Calculations on the (010) facet of monoclinic TlBS$_3$ (P2$_1$/c) (5.9 Å slab) with LDA yield a theoretical min. direct gap of 2.289 eV.
With LDA, we obtain for Pt2Mo-type VNi2 (Immm) a volume per atom of 10.7 Å³ per atom. When it is measured, the volume is 11.57 Å³/atom (diffraction).
With PBEsol, we obtain for a freestanding sheet of trigonal zirconium(IV) telluride (ZrTe$_2$) (P-3m1) (3 monolayers) a work function φ of 4.96 eV.
Calculations on aluminum on the silicon site (site 1 of 2) in trigonal Pd$_6$GeSi$_2$ (P3) (1 out of 6) with r²SCAN (remark: doubtful: it includes the strain energy of another functional's geometry) yield an energy of substitution of -0.46 eV.